Relaxed structures from a DFT study of Pt on Ti's site in BaTiO3 (R3m)

They can include metastable forms and reference structures, such as a clean host or a free molecule. Learned potentials proposed many of the starting structures, and made any amorphous part.

A periodic cell (Ba12O36PtTi11), relaxed in r2SCAN with forces of up to 0.24 eV/Å left:
60
Lattice="-5.6797 6.5584 -4.6628 2.8399 8.198 4.6628 5.6797 6.5584 -4.6628" pbc="T T T"
Ba 0.002 13.118 -9.275
Ba 0 9.864 -6.975
O -1.433 12.287 -6.958
O -2.837 9.811 -6.904
O 2.845 9.794 -6.895
O 1.439 12.282 -6.947
O 0.003 14.782 -6.949
O 1.452 17.237 -6.913
Pt -0.002 13.114 -5.778
Ba -2.832 11.481 -4.663
Ba 2.84 11.483 -4.654
O -2.829 6.539 -4.577
O 2.833 6.541 -4.588
O -1.394 9.027 -4.562
O 1.398 9.022 -4.568
O 4.279 9.037 -4.593
O 0.005 11.447 -4.571
O -1.439 13.961 -4.574
O 1.444 13.955 -4.569
O 4.241 13.964 -4.563
O 2.844 16.379 -4.561
O 1.397 18.862 -4.591
Ti 5.69 9.818 -3.561
Ti -0.007 9.786 -3.539
Ti 2.873 14.783 -3.543
Ba 0.006 3.285 -2.331
Ba -2.857 8.187 -2.311
Ba 2.867 8.184 -2.313
Ba 0.005 13.116 -2.306
Ba 5.675 13.11 -2.316
O 4.271 15.585 -2.255
O -1.383 5.761 -2.229
O 1.388 5.769 -2.234
O 0.004 8.198 -2.249
O -1.444 10.673 -2.247
O 1.445 10.667 -2.238
O 4.229 10.681 -2.245
O -2.835 13.103 -2.239
O 2.837 13.095 -2.232
O -1.399 15.586 -2.234
O 1.404 15.598 -2.245
Ti 0.002 6.541 -1.233
Ti -2.839 11.481 -1.24
Ti 2.837 11.47 -1.241
Ti -0.006 16.386 -1.242
Ti 5.684 16.395 -1.218
Ba 5.676 9.844 0.004
Ba 0.001 9.851 0.007
Ba 2.84 14.741 0.006
O 1.406 2.488 0.075
O 0.003 4.898 0.095
O 1.444 7.402 0.102
O 2.838 9.819 0.103
O -1.395 12.305 0.079
O 1.386 12.317 0.102
O 4.291 12.316 0.099
Ti 2.807 8.21 1.123
Ti -0.025 13.126 1.103
Ti 5.699 13.112 1.099
O 1.408 9.022 2.409

A periodic cell (Ba12O36PtTi11, charge +2, atomic moments summing to 1.8 μB), relaxed in r2SCAN with forces of up to 0.52 eV/Å left:
60
Lattice="-5.6797 6.5584 -4.6628 2.8399 8.198 4.6628 5.6797 6.5584 -4.6628" pbc="T T T"
Ba 0.003 13.111 -9.29
Ba -0.004 9.857 -6.97
O -2.842 9.827 -6.909
O 2.845 9.793 -6.889
O -1.371 12.317 -6.917
O 1.378 12.316 -6.909
O 0.007 14.754 -6.916
O 1.436 17.234 -6.918
Ti 2.837 8.26 -5.793
Pt 0 13.117 -5.781
Ba -2.83 11.471 -4.652
O -2.829 6.539 -4.569
O 2.838 6.545 -4.584
O -1.378 9.039 -4.57
O 1.417 9.021 -4.598
O 4.271 9.024 -4.601
O 0.006 11.505 -4.604
Ba 2.84 11.489 -4.645
O -1.37 13.931 -4.613
O 1.382 13.935 -4.61
O 4.224 13.963 -4.576
Ba -0.003 16.403 -4.642
O 2.837 16.372 -4.563
Ti 5.701 9.856 -3.57
Ti -0.023 9.72 -3.47
Ti 2.95 14.833 -3.482
Ba 0.008 3.275 -2.329
Ba -2.839 8.195 -2.307
O 0.005 8.224 -2.277
Ba 2.847 8.184 -2.298
O -1.431 10.674 -2.256
O 1.443 10.664 -2.258
O 4.239 10.669 -2.261
Ba 0.001 13.123 -2.309
Ba 5.678 13.12 -2.307
O 1.395 15.59 -2.254
O 4.255 15.574 -2.274
O -1.393 5.76 -2.235
O 1.387 5.77 -2.236
O -2.827 13.089 -2.239
O 2.832 13.083 -2.245
O -1.392 15.58 -2.243
Ti 2.84 11.457 -1.272
Ti -0.004 6.496 -1.213
Ti -2.842 11.482 -1.246
Ti -0.001 16.38 -1.249
Ba -0.003 9.853 0.015
Ba 2.842 14.741 0.007
O 1.383 2.49 0.088
O -0.003 4.915 0.076
O 1.456 7.392 0.094
O 2.848 9.801 0.095
O -1.392 12.312 0.099
O 1.392 12.307 0.086
O 4.287 12.309 0.083
O 7.074 12.315 0.087
Ti 0.029 13.097 1.055
Ti 5.65 13.075 1.064
Ti 2.728 8.263 1.188
O 1.43 9.008 2.388

A periodic cell (Ba12O36PtTi11, charge +4), relaxed in r2SCAN with forces of up to 0.39 eV/Å left:
60
Lattice="-5.6797 6.5584 -4.6628 2.8399 8.198 4.6628 5.6797 6.5584 -4.6628" pbc="T T T"
Ba 0.003 13.106 -9.309
Ba 0 9.848 -6.984
O -2.844 9.831 -6.925
O 2.847 9.801 -6.9
O -1.382 12.324 -6.91
O 1.381 12.328 -6.911
O -0.002 14.719 -6.922
O 1.427 17.228 -6.936
Ti 2.842 8.275 -5.773
Pt -0.006 13.112 -5.8
Ba -2.827 11.473 -4.656
Ba 2.83 11.494 -4.652
O -1.373 13.903 -4.654
O 1.376 13.911 -4.665
O -2.832 6.543 -4.589
O 2.837 6.549 -4.598
O -1.377 9.04 -4.577
O 1.423 9.011 -4.61
O 4.265 9.028 -4.619
O 0.011 11.524 -4.645
O 4.219 13.962 -4.592
O 2.831 16.372 -4.586
Ti 5.706 9.895 -3.584
Ti 2.972 14.825 -3.462
Ti -0.03 9.7 -3.445
O -1.396 5.756 -2.253
O 1.386 5.768 -2.258
Ba -2.853 8.19 -2.316
O 0.001 8.213 -2.293
Ba 2.857 8.182 -2.297
O -1.428 10.66 -2.27
O 1.44 10.651 -2.281
O 4.238 10.664 -2.287
O -2.829 13.083 -2.253
Ba 0 13.119 -2.322
O 2.83 13.082 -2.273
Ba 5.679 13.116 -2.314
O -1.394 15.575 -2.263
O 1.396 15.588 -2.273
O 4.246 15.573 -2.294
Ti 2.837 11.447 -1.28
Ti -0.001 16.366 -1.255
Ti -0.001 6.488 -1.228
Ti -2.842 11.463 -1.242
Ba 5.673 9.835 0.014
Ba -0.001 9.855 0.014
Ba 2.838 14.731 -0.01
O 1.381 2.496 0.076
O -0.003 4.916 0.054
O 1.455 7.392 0.076
O 2.848 9.802 0.07
O -1.392 12.316 0.086
O 1.39 12.305 0.065
O 4.284 12.304 0.059
O 7.067 12.318 0.078
Ti 0.044 13.082 1.05
Ti 5.629 13.066 1.054
Ti 2.712 8.265 1.196
Ba 2.849 11.47 2.32
O 1.437 9.003 2.368

A periodic cell (Ba12O36PtTi11, charge +4, atomic moments summing to 3.5 μB), relaxed in r2SCAN with forces of up to 0.40 eV/Å left:
60
Lattice="-5.6797 6.5584 -4.6628 2.8399 8.198 4.6628 5.6797 6.5584 -4.6628" pbc="T T T"
Ba -0.001 13.116 -9.298
Ba 0.001 9.847 -6.966
O -2.838 9.834 -6.911
O 2.843 9.809 -6.899
O -1.376 12.329 -6.902
O 1.378 12.331 -6.899
O 0 14.718 -6.904
O 1.43 17.228 -6.929
Pt -0.004 13.115 -5.785
Ti 2.84 8.297 -5.738
Ba 0.003 6.543 -4.651
O 1.37 13.92 -4.654
O -2.837 6.544 -4.573
O 2.843 6.542 -4.582
O -1.374 9.046 -4.568
O 1.432 9.018 -4.606
O 4.258 9.023 -4.607
Ba -2.832 11.472 -4.644
O 0.009 11.53 -4.642
Ba 2.845 11.498 -4.634
O -1.368 13.905 -4.643
O 4.22 13.967 -4.579
O 2.828 16.373 -4.584
O 1.396 18.871 -4.577
Ti 5.718 9.896 -3.567
Ti -0.04 9.704 -3.426
Ti 2.982 14.829 -3.447
Ba 0.008 3.276 -2.325
Ba -2.836 8.192 -2.304
O 0.006 8.22 -2.281
Ba 2.841 8.191 -2.286
O -1.424 10.665 -2.267
O 1.441 10.663 -2.27
O 4.239 10.665 -2.267
Ba 0.006 13.118 -2.304
O 2.828 13.091 -2.263
Ba 5.679 13.126 -2.3
O 1.392 15.595 -2.258
O 4.245 15.576 -2.285
O -1.395 5.76 -2.241
O 1.389 5.768 -2.242
O -2.823 13.08 -2.249
O -1.389 15.579 -2.246
Ti 2.841 11.448 -1.273
Ti 0 6.491 -1.21
Ti -2.841 11.47 -1.225
Ti 0.003 16.373 -1.236
Ba 5.674 9.846 0.025
Ba 0.001 9.852 0.028
O 1.378 2.495 0.095
O -0.004 4.917 0.07
O 1.457 7.39 0.09
O 2.855 9.798 0.084
O -1.394 12.317 0.091
O 1.395 12.308 0.076
O 4.282 12.306 0.074
Ti 0.05 13.08 1.063
Ti 5.63 13.069 1.068
Ti 2.701 8.266 1.215
O 1.439 9.006 2.381

A periodic cell (Ba12O36PtTi11, charge -2), relaxed in r2SCAN with forces of up to 0.13 eV/Å left:
60
Lattice="-5.6797 6.5584 -4.6628 2.8399 8.198 4.6628 5.6797 6.5584 -4.6628" pbc="T T T"
Ba 0.009 13.105 -9.255
Ba 0.025 9.858 -6.979
O 1.746 12.058 -7.025
O -2.834 9.82 -6.902
O 1.428 17.203 -6.91
Pt -0.014 13.114 -5.821
Ba 2.843 11.467 -4.68
O -2.793 6.531 -4.639
O 2.826 6.511 -4.573
O -1.391 9.012 -4.576
O 1.418 9.006 -4.581
O 4.266 9.031 -4.593
O -4.249 9.055 -4.563
O 0.002 11.418 -4.584
Ba -2.817 11.512 -4.644
O 4.218 13.942 -4.596
O 1.432 13.969 -4.581
O 2.837 16.363 -4.578
O 1.4 18.809 -4.57
Ti 2.834 14.745 -3.556
Ti 0 9.815 -3.538
Ti 5.669 9.797 -3.508
Ba 0.018 3.287 -2.308
O -1.299 5.731 -2.292
O 4.221 5.705 -2.335
Ba -2.854 8.136 -2.323
O 0.014 8.183 -2.263
Ba 2.869 8.173 -2.285
O 5.67 8.243 -2.328
O -1.455 10.638 -2.278
O 1.436 10.65 -2.28
O 4.251 10.656 -2.266
Ba -0.029 13.122 -2.341
O 2.836 13.093 -2.278
Ba 5.646 13.088 -2.299
O 1.396 15.598 -2.264
O 4.259 15.567 -2.26
O 1.426 5.754 -2.227
O -2.921 13.065 -2.158
O -1.435 15.655 -2.157
Ti 0.012 6.516 -1.218
Ti -2.863 11.465 -1.222
Ti 2.807 11.484 -1.197
Ti -0.009 16.395 -1.213
Ti 5.673 16.391 -1.209
Ba -0.036 9.824 -0.016
Ba 5.634 9.795 0.024
O -1.37 12.254 0.007
O 1.502 12.251 0.013
Ba 2.862 14.743 0.003
O 0.001 4.916 0.072
O 1.36 7.404 0.102
O 2.792 9.843 0.081
O 4.288 12.284 0.076
O 4.082 7.444 0.42
Ti 0.004 13.104 1.05
Ti 5.718 13.105 1.136
Ti 2.708 8.253 1.154
O 0.074 11.341 2.365
O 1.39 8.977 2.505

A periodic cell (Ba12O36PtTi11, charge -1, atomic moments summing to 1 μB), relaxed in r2SCAN with forces of up to 0.12 eV/Å left:
60
Lattice="-5.6797 6.5584 -4.6628 2.8399 8.198 4.6628 5.6797 6.5584 -4.6628" pbc="T T T"
Ba 0 13.11 -9.274
Ba 0.006 9.848 -6.977
O 1.595 12.173 -7.033
O 2.873 9.749 -6.927
O -2.837 9.806 -6.905
O 1.441 17.212 -6.916
Pt 0.001 13.095 -5.785
Ba -2.827 11.478 -4.652
Ba 2.84 11.466 -4.663
O -2.803 6.517 -4.619
O 2.832 6.516 -4.579
O -4.264 9.038 -4.577
O -1.394 9.008 -4.569
O 1.412 9.001 -4.578
O 4.27 9.027 -4.593
O 0.008 11.411 -4.569
O 4.231 13.948 -4.579
O 1.447 13.953 -4.569
O 2.841 16.365 -4.572
O 1.405 18.829 -4.586
Ti -0.009 9.781 -3.524
Ti 5.666 9.798 -3.516
Ti 2.854 14.759 -3.545
Ba 0.008 3.275 -2.316
O -1.346 5.735 -2.262
O 4.233 5.702 -2.315
Ba -2.851 8.158 -2.318
O 0.009 8.184 -2.256
Ba 2.865 8.175 -2.299
O 5.679 8.23 -2.307
O -1.446 10.644 -2.264
O 1.444 10.647 -2.261
O 4.247 10.658 -2.26
Ba -0.016 13.115 -2.328
O 2.841 13.088 -2.257
Ba 5.659 13.092 -2.306
O 1.402 15.593 -2.255
O 4.266 15.57 -2.257
O 1.406 5.755 -2.231
O -2.87 13.072 -2.202
O -1.414 15.606 -2.199
Ti 0.002 6.506 -1.213
Ti -2.854 11.465 -1.229
Ti 2.8 11.485 -1.205
Ti -0.011 16.387 -1.225
Ti 5.675 16.393 -1.209
Ba -0.017 9.833 -0.001
Ba 5.656 9.818 0.015
O -1.374 12.268 0.033
O 1.465 12.266 0.039
Ba 2.847 14.733 0.008
O 0.002 4.907 0.078
O 1.398 7.397 0.106
O 2.811 9.822 0.098
O 4.294 12.292 0.088
O 4.141 7.43 0.229
Ti 2.764 8.221 1.136
Ti -0.032 13.119 1.087
Ti 5.709 13.105 1.12
O 1.394 8.998 2.455

A periodic cell (Ba12O36PtTi11, charge +1, atomic moments summing to 0.9 μB), relaxed in r2SCAN with forces of up to 0.41 eV/Å left:
60
Lattice="-5.6797 6.5584 -4.6628 2.8399 8.198 4.6628 5.6797 6.5584 -4.6628" pbc="T T T"
Ba 0 13.111 -9.292
Ba -0.011 9.853 -6.977
O -2.851 9.812 -6.903
O 2.836 9.811 -6.897
O 1.386 12.31 -6.918
O -0.013 14.743 -6.906
O 1.445 17.235 -6.917
Pt -0.011 13.11 -5.784
Ba -2.832 11.475 -4.668
Ba 2.82 11.485 -4.652
O -2.84 6.533 -4.556
O 2.825 6.551 -4.597
O -1.401 9.029 -4.565
O 1.388 9.044 -4.585
O 4.272 9.039 -4.593
O -0.013 11.501 -4.605
O -1.417 13.943 -4.596
O 1.435 13.954 -4.575
O 4.237 13.966 -4.57
Ba 0.004 16.412 -4.639
O 2.843 16.38 -4.57
Ti 5.68 9.86 -3.584
Ti -0.026 9.73 -3.499
Ti 2.887 14.789 -3.543
O 4.237 5.73 -2.308
Ba -2.854 8.187 -2.308
O -0.005 8.218 -2.273
Ba 2.844 8.18 -2.317
O -1.437 10.676 -2.269
O 4.243 10.662 -2.256
Ba 0.006 13.118 -2.311
Ba 5.675 13.121 -2.31
O 4.266 15.587 -2.264
O -1.39 5.761 -2.229
O 1.373 5.773 -2.239
O 1.444 10.665 -2.247
O -2.831 13.097 -2.25
O 2.845 13.084 -2.24
O -1.4 15.581 -2.232
O 1.398 15.591 -2.241
Ti 2.842 11.466 -1.261
Ti -0.009 6.516 -1.229
Ti -2.847 11.48 -1.245
Ti -0.002 16.377 -1.248
Ti 5.677 16.405 -1.203
Ba -0.006 9.843 0.006
Ba 2.842 14.739 -0.001
O 1.384 2.482 0.102
O -0.008 4.912 0.08
O 1.44 7.4 0.097
O 2.851 9.799 0.095
O -1.388 12.303 0.08
O 1.392 12.309 0.093
O 4.283 12.31 0.087
O 7.075 12.308 0.065
Ti 2.771 8.222 1.138
Ti 0.008 13.092 1.073
Ti 5.692 13.103 1.089
Ba 2.853 11.471 2.329
O 1.409 9.026 2.398

A periodic cell (Ba12O36PtTi11, charge +3, atomic moments summing to 0.9 μB), relaxed in r2SCAN with forces of up to 0.32 eV/Å left:
60
Lattice="-5.6797 6.5584 -4.6628 2.8399 8.198 4.6628 5.6797 6.5584 -4.6628" pbc="T T T"
Ba 0.006 13.106 -9.308
Ba -0.003 9.845 -6.982
O -2.841 9.829 -6.902
O 2.848 9.797 -6.882
O -1.381 12.327 -6.904
O 1.387 12.323 -6.901
O 0.002 14.706 -6.892
O 1.429 17.222 -6.924
Ti 2.838 8.283 -5.771
Pt 0 13.114 -5.781
O -2.831 6.541 -4.566
O 2.84 6.544 -4.574
O 1.423 9.025 -4.599
O 4.269 9.024 -4.592
O -1.372 9.053 -4.567
Ba -2.83 11.472 -4.646
O 0.009 11.539 -4.645
Ba 2.839 11.497 -4.64
O -1.379 13.911 -4.635
O 1.384 13.923 -4.64
O 4.226 13.963 -4.575
Ba 0 16.409 -4.629
O 2.835 16.367 -4.576
O 1.396 18.871 -4.575
Ti 5.704 9.899 -3.582
Ti 2.97 14.836 -3.464
Ti -0.031 9.695 -3.43
Ba -2.841 8.194 -2.306
O 0.005 8.219 -2.276
Ba 2.843 8.188 -2.289
O -1.422 10.669 -2.268
O 1.438 10.664 -2.274
O 4.243 10.657 -2.267
Ba 0 13.133 -2.3
O 2.832 13.08 -2.256
Ba 5.684 13.125 -2.297
O 1.397 15.59 -2.254
O 4.251 15.574 -2.275
O -1.393 5.759 -2.233
O 1.386 5.771 -2.237
O -2.827 13.078 -2.244
O -1.393 15.58 -2.247
Ti 2.839 11.455 -1.274
Ti -0.001 16.379 -1.252
Ti -0.002 6.493 -1.214
Ti -2.845 11.482 -1.233
Ba -0.003 9.861 0.026
Ba 2.836 14.739 0.006
O 1.377 2.49 0.101
O -0.004 4.917 0.072
O 1.452 7.39 0.091
O 2.849 9.798 0.085
O -1.392 12.312 0.097
O 1.395 12.305 0.08
O 4.284 12.307 0.075
Ti 0.037 13.097 1.051
Ti 5.641 13.077 1.059
Ti 2.713 8.27 1.198
Ba 2.851 11.473 2.329
O 1.437 9.008 2.385

A periodic cell (Ba26O78PtTi25), relaxed in r2SCAN with forces of up to 0.12 eV/Å left:
130
Lattice="-2.8399 11.4772 -4.6628 -8.5196 -1.6396 -9.3255 -5.6797 6.5584 9.3255" pbc="T T T"
Ba -11.36 9.834 -13.95
O -9.92 4.11 -11.558
O -9.932 9.011 -11.605
Pt -11.363 9.837 -10.43
Ba -8.521 8.198 -9.322
O -8.524 3.235 -9.222
O -9.967 5.746 -9.22
O -11.364 8.167 -9.232
O -12.81 10.675 -9.236
O -9.917 10.675 -9.234
O -7.125 10.676 -9.223
O -14.207 13.099 -9.232
Ti -8.523 1.613 -8.23
Ti -11.363 6.517 -8.215
Ti -8.487 11.496 -8.214
Ba -8.515 4.914 -6.99
Ba -11.36 9.84 -6.968
Ba -5.677 9.83 -6.99
O -8.526 0.015 -6.941
O -9.977 2.485 -6.896
O -7.076 2.479 -6.898
O -11.366 4.913 -6.914
O -5.68 4.893 -6.897
O -12.802 7.395 -6.898
O -9.917 7.393 -6.895
O -7.123 7.392 -6.895
O -8.522 9.816 -6.897
O -12.761 12.311 -6.899
O -9.969 12.312 -6.895
Ti -11.366 3.272 -5.908
Ti -5.682 3.275 -5.912
Ti -8.516 8.199 -5.911
Ti -11.367 13.121 -5.91
Ba -8.523 1.643 -4.657
Ba -11.358 6.562 -4.656
Ba -5.681 6.559 -4.665
Ba -14.195 11.479 -4.655
Ba -8.522 11.47 -4.659
O -5.681 1.615 -4.56
O -9.92 4.117 -4.573
O -7.125 4.111 -4.566
O -4.236 4.119 -4.567
O -8.518 6.535 -4.569
O -12.756 9.032 -4.569
O -9.963 9.033 -4.566
O -7.064 9.036 -4.561
O -4.28 9.018 -4.59
O -11.363 11.454 -4.565
O -5.696 11.454 -4.588
O -15.594 13.935 -4.587
O -9.921 13.95 -4.565
O -12.816 13.958 -4.558
Ti -8.521 4.921 -3.583
Ti -2.838 4.922 -3.582
Ti -11.362 9.835 -3.576
Ti -5.662 9.845 -3.569
Ti -14.221 14.767 -3.568
O -4.258 0.825 -2.259
Ba -11.356 3.286 -2.323
Ba -5.682 3.285 -2.328
Ba -14.202 8.2 -2.331
Ba -8.52 8.195 -2.333
Ba -2.84 8.214 -2.321
O -4.275 10.652 -2.282
Ba -11.368 13.115 -2.332
Ba -5.672 13.105 -2.325
O -2.85 3.246 -2.241
O -8.524 3.256 -2.235
O -7.077 5.749 -2.237
O -12.76 5.754 -2.237
O -9.962 5.756 -2.242
O -4.284 5.752 -2.236
O -11.359 8.175 -2.242
O -5.685 8.165 -2.237
O -12.806 10.664 -2.232
O -9.923 10.672 -2.235
O -7.136 10.67 -2.236
O -14.199 13.078 -2.232
O -8.526 13.092 -2.235
O -12.751 15.591 -2.235
Ti -5.679 6.555 -1.252
Ti -2.832 1.636 -1.244
Ti -11.366 6.555 -1.248
Ti -14.203 11.469 -1.246
Ti -8.527 11.475 -1.249
Ba -8.523 4.917 -0.002
Ba -2.842 4.909 -0.005
Ba -11.365 9.836 0.001
Ba -5.686 9.836 0
Ba -8.533 14.76 -0.002
O -4.29 2.467 0.094
O -1.412 2.474 0.076
O -11.351 4.898 0.08
O -5.681 4.891 0.098
O -12.801 7.397 0.08
O -9.919 7.394 0.098
O -7.126 7.393 0.097
O -4.239 7.39 0.104
O -8.522 9.813 0.096
O -12.762 12.309 0.099
O -9.97 12.31 0.096
O -7.078 12.316 0.099
O -11.366 14.729 0.094
Ti -5.683 3.276 1.08
Ti -8.525 8.196 1.082
Ti -11.362 13.112 1.082
Ti -5.718 13.137 1.108
Ba -11.375 6.549 2.34
Ba -5.689 6.558 2.337
Ba -8.527 11.475 2.334
O -7.124 4.114 2.428
O -4.238 4.12 2.428
O -8.521 6.535 2.428
O -9.964 9.033 2.428
O -7.076 9.036 2.429
O -5.68 11.458 2.424
O -9.906 13.947 2.421
O -7.104 13.937 2.399
O -8.513 16.366 2.424
Ti -8.522 4.918 3.411
Ti -5.681 9.841 3.412
Ti -8.522 14.764 3.418
Ba -8.516 8.206 4.663
O -7.076 5.756 4.763
O -4.283 5.759 4.757
O -5.681 8.176 4.759
O -7.122 10.675 4.757
O -8.515 13.094 4.755
Ti -5.679 6.561 5.746
O -7.131 7.388 7.09

A periodic cell (Ba26O78PtTi25, charge +2, atomic moments summing to 1.8 μB), relaxed in r2SCAN with forces of up to 0.12 eV/Å left:
130
Lattice="-2.8399 11.4772 -4.6628 -8.5196 -1.6396 -9.3255 -5.6797 6.5584 9.3255" pbc="T T T"
Ba -11.359 9.856 -13.93
O -9.917 4.129 -11.525
O -10.006 9.058 -11.485
Pt -11.366 9.848 -10.396
Ba -8.513 8.206 -9.266
O -12.718 10.628 -9.27
O -8.536 3.255 -9.198
O -9.976 5.773 -9.191
O -11.367 8.207 -9.22
O -9.947 10.667 -9.225
O -7.143 10.679 -9.2
O -14.186 13.104 -9.21
Ti -8.514 1.688 -8.221
Ti -11.375 6.466 -8.149
Ti -8.425 11.548 -8.143
Ba -8.518 4.927 -6.952
Ba -5.687 9.85 -6.965
O -8.535 -0.015 -6.876
O -9.973 2.483 -6.871
O -7.093 2.484 -6.878
O -11.366 4.939 -6.902
O -5.684 4.899 -6.867
O -12.802 7.411 -6.876
O -9.919 7.402 -6.866
O -7.123 7.396 -6.865
Ba -11.353 9.843 -6.941
O -8.526 9.812 -6.863
O -12.753 12.304 -6.894
O -9.968 12.311 -6.883
Ti -11.366 3.249 -5.858
Ti -5.683 3.286 -5.884
Ti -8.534 8.198 -5.892
Ti -11.342 13.119 -5.903
Ba -8.515 1.658 -4.624
Ba -11.362 6.567 -4.622
Ba -5.691 6.557 -4.629
O -4.258 9.027 -4.554
Ba -14.2 11.479 -4.615
Ba -8.521 11.49 -4.628
O -12.798 13.953 -4.552
O -5.684 1.624 -4.539
O -9.923 4.128 -4.545
O -7.131 4.115 -4.538
O -4.233 4.128 -4.538
O -8.52 6.541 -4.532
O -12.754 9.044 -4.54
O -9.962 9.04 -4.532
O -7.059 9.041 -4.53
O -5.694 11.447 -4.549
O -11.36 11.458 -4.538
O -15.588 13.957 -4.521
O -9.925 13.952 -4.545
Ti -8.518 4.928 -3.557
Ti -2.84 4.938 -3.559
Ti -11.359 9.844 -3.56
Ti -14.137 14.734 -3.579
Ti -5.727 9.851 -3.544
Ba -11.366 3.314 -2.295
Ba -5.675 3.303 -2.302
Ba -14.193 8.214 -2.308
Ba -8.527 8.199 -2.296
Ba -2.85 8.201 -2.28
Ba -11.349 13.12 -2.295
Ba -5.688 13.119 -2.286
O -4.282 0.819 -2.249
O -2.848 3.244 -2.205
O -8.524 3.253 -2.208
O -12.768 5.763 -2.196
O -9.977 5.761 -2.197
O -7.078 5.759 -2.205
O -4.283 5.766 -2.206
O -11.369 8.181 -2.198
O -5.678 8.181 -2.211
O -12.812 10.693 -2.201
O -9.907 10.682 -2.203
O -7.107 10.671 -2.212
O -4.24 10.676 -2.222
O -14.206 13.12 -2.202
O -8.517 13.094 -2.195
O -12.783 15.588 -2.207
Ti -2.783 1.677 -1.182
Ti -11.362 6.57 -1.219
Ti -5.685 6.574 -1.227
Ti -14.201 11.501 -1.232
Ti -8.532 11.482 -1.216
Ba -8.512 4.938 0.028
Ba -2.854 4.92 0.027
Ba -11.359 9.847 0.028
Ba -5.69 9.837 0.04
Ba -8.55 14.773 0.034
O -4.292 2.47 0.126
O -1.434 2.476 0.1
O -11.367 4.897 0.15
O -5.683 4.891 0.13
O -12.828 7.407 0.14
O -9.927 7.403 0.131
O -7.128 7.404 0.126
O -4.242 7.399 0.133
O -8.519 9.824 0.127
O -12.764 12.317 0.129
O -9.962 12.32 0.13
O -7.039 12.325 0.136
O -11.369 14.735 0.131
Ti -5.69 3.28 1.098
Ti -8.53 8.207 1.107
Ti -11.377 13.12 1.11
Ti -5.82 13.203 1.253
Ba -11.361 6.577 2.377
Ba -5.696 6.559 2.364
Ba -8.542 11.481 2.37
O -5.664 11.476 2.437
O -7.076 13.943 2.42
O -7.141 4.118 2.461
O -4.231 4.131 2.468
O -8.53 6.538 2.461
O -9.973 9.039 2.456
O -7.072 9.051 2.457
O -9.894 13.967 2.473
O -8.512 16.365 2.471
Ti -8.532 4.927 3.439
Ti -5.68 9.85 3.437
Ti -8.6 14.819 3.514
Ba -8.508 8.22 4.692
O -7.081 5.762 4.793
O -4.283 5.762 4.787
O -5.68 8.18 4.788
O -7.118 10.687 4.785
O -8.508 13.102 4.785
Ti -5.677 6.575 5.768
O -7.134 7.394 7.128
